Computed values

r²SCAN gives ordered Cd₀.₅Zn₀.₅Te [P3m1] (at 1.5 GPa) a calculated smallest direct gap of 1.416 eV.
HSE06@PBE gives tetragonal K2SnBr6 [P4/mnc] (+1% uniaxial strain along [100]) a calculated smallest direct gap of 2.565 eV.
HSE06 gives ordered GaP₀.₅As₀.₂₅Sb₀.₂₅ [Amm2] (+3% uniaxial strain along [100]) a calculated smallest direct gap of 0.928 eV.
LDA gives YScO₃ [P3m1] a calculated smallest direct gap of 4.096 eV.
PBEsol predicts that FeSi-type ruthenium monosilicide has a calculated smallest direct gap of 0.316 eV. When RuSi (P213) is measured, the band gap is 0.26 eV (electrical transport).
PBEsol gives ordered Mg₀.₂₅Cd₀.₂₅Zn₀.₅O [Pm] a calculated smallest direct gap of 0.729 eV.
AM05 predicts that titanium orthosilicate (TiSiO₄) [F4̄3m] has a calculated smallest direct gap of 4.354 eV.
GW (G0W0@PBE) gives yttrium tantalate (YTaO₄) [P4̄m2] a calculated smallest direct gap of 4.141 eV. Experimentally, YTaO4 (C2/c) has an optical gap of 5.0 eV (single crystal, absorption edge from Tauc plots of polarized transmittance).
WC gives HgZn3S4 [P3m1] a calculated smallest direct gap of 0.818 eV.
HSE06 predicts that GaAl2PAs2 [P3m1] has a calculated smallest direct gap of 2.324 eV.
HSEsol predicts that AlGaInP₃ [P3m1] (+1% biaxial strain in the (0001) plane) has a calculated smallest direct gap of 1.827 eV.
r²SCAN predicts that AlB₃N₄ [Pmm2] has a calculated smallest direct gap of 3.361 eV.
r²SCAN gives Pb3Si3N8 [R3] a calculated smallest direct gap of 0.636 eV.
HSE06 predicts that a freestanding sheet of InSbSe₂Te (on the lattice of BiSbSe2Te) has a calculated smallest direct gap of 1.601 eV.
GW (G0W0@PBE) gives lead selenide (PbSe) [F4̄3m] a calculated smallest direct gap of 1.597 eV. When PbSe (rocksalt, Fm-3m) is measured, the smallest direct gap is 0.29 eV (300 K, direct).
PBE gives lanthanum scandate (LaScO₃) [P3m1] a calculated smallest direct gap of 3.659 eV. In experiments on LaScO3 (Pnma), the band gap is 6.0 eV (onset of optical conductivity).